First-principles data

crystal  symmetry  case  experiment  theory  remark  result
KSrZrBiO₆  F4̄3m, no. 216  -  -  GGA-PBE  -  volume 14.7 Å³/atom
Bi₂SeTe₂  -  sheet  -  GGA-PBEsol  without LO-TO splitting  top optical phonon 159 cm-1
TaSi₃C₄  Pm, no. 6  -  -  RPBE  -  density of states within about 0.2 eV of the Fermi level 0.214 states/eV per atom
Cu2ZnZrS4  I-4  -  -  GGA-PBE  -  mean electron mass 0.64 m_e
BN  F4̄3m, no. 216  +2% biaxial strain in the (001) plane  unstrained BN (zincblende, F-43m): band gap 6.4 eV (300 K, indirect)  GW (G0W0@PBE)  -  calculated band gap 5.48 eV
WMoS₂Te₂  -  sheet, +1% biaxial strain in its plane  -  GGA-PBE  doubtful: the gap is so narrow that the bands may be crossed or inverted  calculated band gap 0.11 eV
RuCo3NiSi10  Cm  -2% uniaxial strain along [010]  -  GGA-PBEsol  -  density of states within about 0.4 eV of the Fermi level 0.348 states/eV per atom; energy relative to the unstrained cell 2.524 meV/atom; uniaxial stress, positive in tension -3.017 GPa
AlB₂P₃  Cmcm, no. 63  -  -  LDA  -  energy of formation 0.13 eV/atom
tetragonal CsO₂  I4/mmm, no. 139  -  volume 24.55 Å³/atom (diffraction)  LDA  -  volume 20.8 Å³/atom
MgScSe2I  I-4m2  -  -  PET-OMAD-S (machine-learned potential)  -  lowest optical phonon at the zone centre (negative if imaginary) 35.08 cm⁻¹
Nb₂WIrO₈  Cmm2, no. 35  -  -  PET-OMat-S (machine-learned potential)  -  bulk modulus 218 GPa
Sn4S5Se3  Cm  -  -  GGA-PBEsol  doubtful  hole mass (harmonic mean over directions) 0.547 m_e